Computed values

Within DFT (LDA), In₃P₂As [P3m1] (-2% isotropic strain within the (0001) plane) is found to have an average volume per atom of 25 Å³ per atom.

Within DFT (PBE), TiTaO₄ [Pmn2₁] (-2% isotropic strain within the (100) plane) is found to have an average volume per atom of 11 Å³ per atom.

Within PBE+D3(BJ), cubic CsSnBr₃ [Pm3̄m] (-2% [110] uniaxial strain) is found to have an average volume per atom of 39 Å³ per atom.

GaInO₃ [C2/m] (P = 4 GPa) was studied in DFT (PBEsol), where its average volume per atom equals 11 Å³ per atom. Measurements on GaInO3 (P63/mmc) at ambient pressure find a volume of 11.42 Å³/atom (diffraction).

ScLaO₃ [R3c] was studied in DFT (PBE), where its average volume per atom equals 14 Å³ per atom. When ScLaO3 (Pnma) is measured, the volume is 13.31 Å³/atom (diffraction).

Within DFT (PBE), Co2PtNiP2 [P-62m] is found to have an average volume per atom of 12 Å³ per atom.

B2 TaRu [Pm-3m] was studied in revPBE, where its average volume per atom equals 16 Å³ per atom. As measured, it has a volume of 16.19 Å³/atom (diffraction).

Within PET-OMat-S (machine-learned potential), AlB₃N₄ [P4̄m2] (-3% isotropic strain within the (110) plane) is found to have an average volume per atom of 7 Å³ per atom.

NbP [I41md] (at 2.5 GPa) was studied in DFT (PBEsol), where its average volume per atom equals 15 Å³ per atom.

Within GFN1-xTB (tight binding), In2Ga2AlP5 [C2] (Imm2 order) is found to have an average volume per atom of 24 Å³ per atom.

Within MACE-MPA-0 (machine-learned potential), Ni₇AuIn₄ [P2/m] is found to have an average volume per atom of 15 Å³ per atom.

HgCdSeTe [P3m1] was studied in Stillinger-Weber (force field), where its average volume per atom equals 31 Å³ per atom.

Within DFT (r2SCAN), L21 VCo₂Al is found to have an average volume per atom of 12 Å³ per atom.

low-temperature 4H-SrMnO₃ was studied in SevenNet-0 (machine-learned potential) (remark: not the ground state), where its average volume per atom equals 12 Å³ per atom. Measurements on SrMnO3 (P63/mmc) find a volume of 11.64 Å³/atom (diffraction).

Within DFT (PBEsol), ZnTe [P6222] is found to have an average volume per atom of 25 Å³ per atom. As measured, ZnTe (F-43m) has a volume of 28.22 Å³/atom (diffraction).

HfO2 [P42/nmc] (+2% uniaxial strain along [001]) was studied in DFT (PBE), where its average volume per atom equals 12 Å³ per atom. When unstrained HfO2 (P21/c) is measured, the volume is 11.53 Å³/atom (diffraction).

Within DFT (PBEsol), alpha-Mg₃Bi₂ [P3̄m1] is found to have an average volume per atom of 28 Å³ per atom.

Within rVV10, SnGe₄STe₄ [R3m] is found to have an average volume per atom of 29 Å³ per atom.

Within DFT (PBEsol), 14H-SiC [P3m1] is found to have an average volume per atom of 10 Å³ per atom. In experiments on it, the volume is 10.35 Å³/atom (diffraction).

Within DFT (r2SCAN), GeSi₅ [I4̄m2] (-1.5% isotropic strain within the (001) plane) is found to have an average volume per atom of 20 Å³ per atom.

Ge₃Si₃N₈ [C2] (+1.6% isotropic strain within the (001) plane) was studied in DFT (PBEsol), where its average volume per atom equals 11 Å³ per atom.

K5CuS3 [P-62m] was studied in DFT (r2SCAN), where its average volume per atom equals 32 Å³ per atom.

Cu [Fm-3m] was studied in GFN1-xTB (tight binding), where its average volume per atom equals 14 Å³ per atom. In the lab, it shows a volume of 11.81 Å³/atom (diffraction).

SbAgSn2In2 [P-6m2] was studied in DFT (PBE), where its average volume per atom equals 26 Å³ per atom.

Within PBE+D3(BJ), BiSbSTe₂ [R3m] is found to have an average volume per atom of 29 Å³ per atom.

beta-Ge₃N₄ was studied in PET-MAD-S 1.6+D3(BJ) (machine-learned potential), where its average volume per atom equals 12 Å³ per atom.

Within DFT (r2SCAN), inverse spinel MgGa₂O₄ [Imma] (-0.8% [010] uniaxial strain) is found to have an average volume per atom of 10 Å³ per atom.

HgZn₄As₃ [P4/mmm] was studied in DFT (PBEsol), where its average volume per atom equals 20 Å³ per atom.

Ru₂Co₄NiPt [P2/m] (-3% isotropic strain within the (010) plane) was studied in DFT (PBE), where its average volume per atom equals 12 Å³ per atom.

Ru₂Ni₂CuAl₅ [P2/m] (-2.4% [001] uniaxial strain) was studied in DFT (PBEsol), where its average volume per atom equals 12 Å³ per atom.

Within PET-OMat-S (machine-learned potential), Ru₇Pt [P4/mmm] is found to have an average volume per atom of 14 Å³ per atom.

rock-salt SnTe [Fm3̄m] (+1% isotropic strain within the (110) plane) was studied in PBE+SOC, where its average volume per atom equals 34 Å³ per atom. When unstrained SnTe (Fm-3m) is measured, the volume is 31.55 Å³/atom (diffraction).